DFT results

GGA-PBEsol predicts that AlAu$_5$In (P4/mmm) has a bulk modulus of 133 GPa.
GGA-PBEsol predicts that CuIr3 (Cmmm) has a bulk modulus of 324 GPa.
GGA-PBEsol gives AlInSe$_4$Sr (P4/nbm) a bulk modulus of 31 GPa.
LDA predicts that Pt$_2$RhZn (Cmmm) has a bulk modulus of 268 GPa.
GGA-PBEsol predicts that La4GeP (P4/mmm) has a bulk modulus of 58 GPa.
GGA-PBEsol gives GeN$_2$PTi$_4$ (P-6m2) a bulk modulus of 193 GPa.
HSE predicts that CaRu2Al3 (P4/mmm) has a bulk modulus of 113 GPa.
PET-OMAD-S (machine-learned potential) predicts that RuWCN (Pmn21) (remark: doubtful: the cell is unstable against strain in DFT) has a bulk modulus of 304 GPa.
SevenNet-0 (machine-learned potential) predicts that Sc3NiGa3Ge2 (P-62m) has a bulk modulus of 92 GPa.
GGA-PBEsol predicts that CCsFO$_3$Sr (P-6m2) has a bulk modulus of 47 GPa.
GGA-PBEsol gives CsH$_2$IS (Pmma) a bulk modulus of 6 GPa.
PET-OMat-S (machine-learned potential) gives Ta4Nb2Mo5W (I4/mmm) a bulk modulus of 221 GPa.
GGA-PBEsol gives CaF$_4$Hg (P4/mmm) a bulk modulus of 93 GPa.
PET-MAD-S 1.6 (machine-learned potential) predicts that LiBiF6 (P312) has a bulk modulus of 26 GPa.
GGA-PBEsol gives C$_6$PbSi$_5$ (Pmm2) a bulk modulus of 196 GPa.
PET-OMat-S (machine-learned potential) gives Al$_3$Bi$_2$InSb$_2$ (Fmm2) a bulk modulus of 41 GPa.
HSE predicts that AuCuSi$_2$Y (I-4m2) has a bulk modulus of 123 GPa.
r²SCAN gives fluorite CaF$_2$ (CaF2-type starting structure) a bulk modulus of 91 GPa. Experimentally, it has a bulk modulus of 82 GPa (fluorite, Brillouin scattering).
HSE gives Ir$_7$Rh (Fm-3m) a bulk modulus of 386 GPa.
GGA-PBEsol predicts that Ge$_2$O$_5$Zn$_3$ (Cm) has a bulk modulus of 35 GPa.
PET-MAD-S 1.6 (machine-learned potential) gives Al$_3$B$_2$P$_5$ (R3m) a bulk modulus of 96 GPa.
vdW-DF2 gives SrMgOTe (P63mc) a bulk modulus of 43 GPa.
SevenNet-0 (machine-learned potential) gives BaO$_{18}$Pb$_5$Sr$_2$Ta$_4$ (P-6) a bulk modulus of 81 GPa.
PET-OMAD-S (machine-learned potential) predicts that Nb4VZn (Amm2) has a bulk modulus of 151 GPa.
MACE-MPA-0 (machine-learned potential) gives HfInZr (P4/nmm) a bulk modulus of 96 GPa.
SevenNet-l3i5 (machine-learned potential) predicts that Ba2CaSe3 (P-3m1) has a bulk modulus of 37 GPa.
GGA-PBEsol predicts that CaGa$_6$Pd (P4/mmm) has a bulk modulus of 74 GPa.
PET-OMat-S (machine-learned potential) predicts that AlN$_8$Sc$_7$ (Cmmm) has a bulk modulus of 198 GPa.
PET-OMAD-S (machine-learned potential) gives Au$_6$In (C2/m) a bulk modulus of 144 GPa.
SevenNet-0 (machine-learned potential) predicts that CuHf$_4$Pt (P4/mmm) has a bulk modulus of 137 GPa.
GGA-PBEsol predicts that Co$_3$FeN$_2$Ni$_2$Zn$_2$ (Fmmm) has a bulk modulus of 198 GPa.
PET-OMat-S (machine-learned potential) gives N$_6$Ta$_3$TiZr$_2$ (R32) a bulk modulus of 290 GPa.